Simulation summary

We ran r2SCAN+rVV10 on Sc7InGa2S12 (space group P-1) and found that its K_0 is 44 GPa.

When KSr5Mn6O18 (space group P6_3/mcm) is calculated with r2SCAN+U, the E_f is -2.39 eV atom⁻¹.

We ran r2SCAN on AlTi33N36 (space group P4mm) and found that its cell volume per atom is 9.9 Å³ per atom.

When Ti6V7C12 (space group R-3) is calculated with r2SCAN, the E_f is -0.75 eV atom⁻¹.

We ran HSE06 on TbHSe (space group P-6m2) (remark: 4f levels left out) and found that its calculated bandgap is 2.26 eV.

When chalcopyrite MgGeSb2 is calculated with HSEsol, the cell volume per atom is 30.6 Å³ per atom.

We ran vdW-DF-cx on vacancy-ordered double perovskite rubidium hexaiodoplatinate(IV) and found that its calculated bandgap is 0.22 eV. In the lab, it shows a band gap of 1.33 eV (powder).

We ran HSE06 on Hf2GeAsS4 (space group P-3m1) and found that its net spin moment is 0.00 μB/atom.